When CSi5 [Amm2, orthorhombic] is calculated with PET-MAD-S 1.6 (machine-learned potential), the formation energy from the elements is 0.30 eV per atom. We ran rev-vdW-DF2 on a sheet of LiAgReI6 [R3] (1 layer) and found that its formation energy from the elements is -0.48 eV per atom. When Sc2SeTe2 [R-3m, rhombohedral] is calculated with SevenNet-0 (machine-learned potential) (remark: doubtful: it includes the strain energy of another functional's geometry), the formation energy from the elements is -1.39 eV per atom. When a sheet of MnBi2P2I2 [R-3m] (1 layer) is calculated with rev-vdW-DF2, the formation energy from the elements is -0.15 eV per atom. We ran DFT-PBEsol on cubic lithium sulfide and found that its formation energy from the elements is -1.35 eV per atom. When it is measured, the formation enthalpy is -441.4 kJ/mol (298 K). We ran MACE-MPA-0+D3(BJ) (machine-learned potential) on Zr2TiSi3O12 [P2] and found that its formation energy from the elements is -3.08 eV per atom. We ran MACE-MPA-0 (machine-learned potential) on ordered InGa0.5Al0.5S3 [R3, rhombohedral] and found that its formation energy from the elements is -0.61 eV per atom. When PtSmSi3 [I4mm, tetragonal] is calculated with DFT-PBE, the formation energy from the elements is -0.77 eV per atom. We ran PET-OMat-S (machine-learned potential) on Pt2Si3 [P6_3/mmc, hexagonal] and found that its formation energy from the elements is -0.54 eV per atom. We ran DFT-PBE on Au2LiMg3 [P-3m1, trigonal] (remark: doubtful: it includes the strain energy of another functional's geometry) and found that its formation energy from the elements is -0.55 eV per atom. We ran PET-OMAD-S (machine-learned potential) on Bi3Pd6SbSe4 [Cm, monoclinic] and found that its formation energy from the elements is -0.38 eV per atom. We ran MACE-MPA-0 (machine-learned potential) on a sheet of lead(II) oxide [P4/nmm, tetragonal] (1 layer) (remark: doubtful: it includes the strain energy of another functional's geometry) and found that its formation energy from the elements is -1.24 eV per atom. We ran AM05 on ordered Ga0.8Al0.2P [R3m, rhombohedral] (remark: doubtful: it includes the strain energy of another functional's geometry) and found that its formation energy from the elements is -0.43 eV per atom. When Al2W3Ti3C4 [P-3m1, trigonal] is calculated with DFT-r2SCAN (remark: doubtful: it includes the strain energy of another functional's geometry), the formation energy from the elements is -0.41 eV per atom. We ran DFT-PBE on PtNiGeSi [P4mm] and found that its formation energy from the elements is -0.35 eV per atom. When ordered K0.5Li0.5BiAlTaO6 [I4mm, tetragonal] is calculated with DFT-PBEsol (remark: doubtful: it includes the strain energy of another functional's geometry), the formation energy from the elements is -2.48 eV per atom. We ran DFT-PBE on a sheet of GaAlIn4Se6 (remark: doubtful: it includes the strain energy of another functional's geometry) and found that its formation energy from the elements is -0.56 eV per atom. We ran rSCAN on platinum disulfide [P-3m1, trigonal] (remark: doubtful: it includes the strain energy of another functional's geometry) and found that its formation energy from the elements is -0.42 eV per atom. Measurements on it find a formation enthalpy of -108.8 kJ/mol. When Nb2CrCN2 [Imm2, orthorhombic] is calculated with DFT-r2SCAN, the formation energy from the elements is -0.85 eV per atom. When ordered In0.8Ga0.2Te [R-3m, rhombohedral] is calculated with PW91, the formation energy from the elements is -0.31 eV per atom. When PdCoGeSi [P2_1, monoclinic] is calculated with DFT-PBEsol, the formation energy from the elements is -0.36 eV per atom. When a sheet of ReVS4 is calculated with DFT-PBE, the formation energy from the elements is -0.80 eV per atom. We ran SevenNet-l3i5 (machine-learned potential) on Heusler InCu2La and found that its formation energy from the elements is -0.29 eV per atom. When Co2FeSi [Fm-3m] is calculated with DFT-PBE, the formation energy from the elements is -0.36 eV per atom. Experimentally, it has a formation enthalpy of -154 kJ/mol (powder, 298 K, high-temperature direct synthesis calorimetry). We ran DFT-PBE on PdBi [P6_3/mmc, hexagonal] and found that its formation energy from the elements is -0.25 eV per atom. When WSSe [P3m1] is calculated with DFT-PBE (remark: doubtful: it includes the strain energy of another functional's geometry), the formation energy from the elements is -0.68 eV per atom. We ran r2SCAN+D3(BJ) on beta-gallium selenide (remark: doubtful: it includes the strain energy of another functional's geometry) and found that its formation energy from the elements is -0.68 eV per atom. In the lab, GaSe (phase not stated) shows a formation enthalpy of -35 kcal/mol (298 K, combustion calorimetry). We ran MS2 on rubidium germanium chloride [P2_1/m, monoclinic] (remark: doubtful: it includes the strain energy of another functional's geometry) and found that its formation energy from the elements is -1.42 eV per atom. When ordered Mn2RuSi0.75Ge0.25 [P-43m, cubic] is calculated with rev-vdW-DF2 (remark: doubtful: it includes the strain energy of another functional's geometry), the formation energy from the elements is -0.31 eV per atom. We ran DFT-PBE on ordered Al0.5In0.5GaZnO4 [Pm, monoclinic] (remark: doubtful: it includes the strain energy of another functional's geometry) and found that its formation energy from the elements is -1.78 eV per atom. When CSi3 [P3m1, trigonal] is calculated with DFT-PBE (remark: doubtful: it includes the strain energy of another functional's geometry), the formation energy from the elements is 0.31 eV per atom. When zinc-blende boron phosphide is calculated with DFT-PBE (remark: doubtful: it includes the strain energy of another functional's geometry), the formation energy from the elements is -0.42 eV per atom. In experiments on it, the formation enthalpy is -115 kJ/mol (give or take 0.024, from β-rhombohedral boron and white phosphorus, at 298 K, by fluorine combustion calorimetry).